Calculations on Mg4Sn3SiN8 (No. 160) with PBE yield a density ρ of 4.540 g cm⁻³, an average distance from each atom to its closest neighbor of 1.953 Å, an a of 6.707 Å, a c-axis lattice parameter of 16.72 Å, a mean separation ⟨d⟩ between tin and its 4 closest neighbors of 2.122 Å and a mean separation ⟨d⟩ between silicon and its 4 closest neighbors of 1.847 Å.
Calculations on neutral antisite Sn on the Pb sublattice (SnPb) (site 2 of 2) in Pb3Ti2SnO9 (No. 35) (supercell size: 30 atoms, reference: pure elements) with SevenNet-l3i5 (machine-learned potential) yield a formation energy E_f of 0.0 eV.
With PBE, we obtain for Co2Pd (No. 164) an a of 2.629 Å and a c-axis lattice parameter of 6.301 Å.
With r²SCAN, we obtain for BaGe3 (R-3m) (remark: doubtful) a DOS near EF (about ±0.4 eV) of 0.396 states/eV per atom.
Calculations on zinc-blende ScN(110) surface (No. 216) (film thickness 8.6 Å) with r2SCAN+rVV10 yield an electron affinity (EA) of 2.0 eV.
With PBEsol, we obtain for the (100) surface of Cs3BrI2 (Cmmm) (9.4 Å film) a surface formation energy of 0.1 J/m^2.
Calculations on Pb4Sn2S4TeSe (C2) with PET-OMat-S (machine-learned potential) (remark: doubtful: the cell and its end members may not have kept one structure) yield an alloy formation enthalpy from the Imm2 parent compounds Pb2SnS2Se and Pb2SnS2Te of 0.598 meV/atom.
Calculations on a neutral Re-site vacancy (VRe) (site 1 of 2) in MgZn2-type ZrRe2 (Zr-rich case, periodic cell with 36 atoms) with PET-MAD-S 1.6 (machine-learned potential) yield a formation energy E_f of 1.9 eV.
Calculations on NiAs-type SnCu with PET-MAD-S 1.6 (machine-learned potential) yield an average volume per atom of 19 Å3/atom. When SnCu (P63/mmc) is measured, the volume is 19.33 Å³/atom (diffraction).
Calculations on CaYAsS(110) surface (No. 123) (film thickness 11.4 Å) with PBE (remark: doubtful: it includes the strain energy of another functional's geometry) yield a surface formation energy of 0.5 J/m^2.
With r²SCAN, we obtain for the (0001) surface of omega-Zr (P6/mmm) (11.5 Å film) a DOS near EF (about ±0.2 eV) of 0.960 states/eV per atom.
Calculations on MgPb(100) surface (No. 51) (film thickness 8.0 Å) with r2SCAN+rVV10 (remark: doubtful: the k-mesh, or the interpolation on it, may be too coarse) yield a DOS near EF (about ±0.2 eV) of 0.592 states/eV per atom.
With optB88-vdW, we obtain for alpha-quartz SiO2(0001) surface (No. 152) (film thickness 9.2 Å) an electron affinity (EA) of 5.0 eV. Experimentally, SiO2 (amorphous) has an electron affinity of 0.9 eV (298 K).
Calculations on Ni2GeSi (No. 31) with PBEsol yield a wavenumber of the lowest-lying optical phonon at the Brillouin zone centre (negative if imaginary) of 125.8 cm⁻¹.
Calculations on CdZnS2(11-20) surface (No. 160) (film thickness 7.9 Å) with PW91 yield a valence band maximum below the vacuum level of 6.0 eV.
With LDA, we obtain for Ni(111) surface (film thickness 8.1 Å) an electron work function of 5.1 eV. Measurements on it find a work function of 5.27 eV ((111) face, ultraviolet photoemission).
With PBEsol, we obtain for Co incorporated on the Rh sublattice (CoRh) in LiRh2As (No. 225) (sublattice concentration 1/16) a DOS near EF (about ±0.4 eV) of 0.486 states/eV per atom, a spin polarization P close to the Fermi level of 5.69 %, a cell spin magnetic moment of 1.046 μB and a highest spin magnetic moment among all atomic sites of 0.711 μB.
Calculations on Co4Pd3 (No. 12) with PET-OMat-S (machine-learned potential) yield an average volume per atom of 13 Å3/atom.
With HSE06@PBE, we obtain for Ca2SbCl (No. 156) a calculated minimum direct band gap of 1.919 eV.
With HSE06, we obtain for the (10-10) surface of CdS (P63mc) (3.6 Å film) a valence band maximum below the vacuum level of 6.4 eV. In experiments on CdS (phase not stated), the ionisation energy is 7.26 eV (photothreshold).
With PBEsol, we obtain for neutral antisite Hf on the Zr sublattice (HfZr) in a sheet of HfZrSe4 (simulation box of 24 atoms) an electron affinity (EA) of 5.1 eV.
With r²SCAN, we obtain for neutral antisite Se on the Cd sublattice (SeCd) in Cd2SSe (No. 115) (simulation box of 32 atoms) an average outward displacement of the defect's nearest neighbors of 0.037 Å and a maximum atomic displacement in the host lattice of 0.150 Å.
With PBEsol, we obtain for a (001)-oriented surface of gray tin (Sn) (10.0 Å thick hydrogen-passivated film) a valence band maximum below the vacuum level of 4.9 eV.
With PBEsol, we obtain for CdIn2SeS3 (P1) a ΔHf of -0.6 eV atom⁻¹.
With PBE, we obtain for the (001) surface of rock-salt PbTe (Fm-3m) (6.6 Å film) a valence band maximum below the vacuum level of 4.6 eV. In experiments on PbTe (Fm-3m), the ionisation energy is 5 eV (photoemission threshold).
Calculations on the (010) surface of MgAl5 (C2/m) (8.8 Å film) with PBEsol yield an electron work function of 3.7 eV.
Calculations on a (110)-oriented surface of roquesite (CuInS2) (film thickness 5.8 Å) with LDA yield an electron affinity (EA) of 4.5 eV. As measured, CuInS2 (chalcopyrite, I-42d) has an electron affinity of 4.04 eV.
With PBE+D3(BJ), we obtain for a neutral Mo-site vacancy (VMo) in NbMoS4 (No. 187) (simulation box of 24 atoms) a DOS near EF (about ±0.4 eV) of 0.715 states/eV per atom.
Calculations on a neutral Mo vacancy in a sheet of WMoSe4 (36-atom cell) with PBE yield a cell spin magnetic moment of 0.000 μB and a highest spin magnetic moment among all atomic sites of 0.000 μB.
With HSE06@PBE, we obtain for chalcopyrite AgInS2 (No. 122) a calculated band gap Eg of 1.4 eV. As measured, AgInS2 (I-42d) has a band gap of 1.9 eV (chalcopyrite, 298 K, low-temperature form).
With PBEsol, we obtain for NaAgAu2F8 (No. 97) a bulk modulus B0 of 42 GPa.
With LDA, we obtain for Se incorporated on the S sublattice (SeS) (next to 5 Zr) in HfZr3Si4S4 (No. 107) (sublattice concentration 1/8) (remark: doubtful: it includes the strain energy of another functional's geometry) a substitutional energy of 0.8 eV.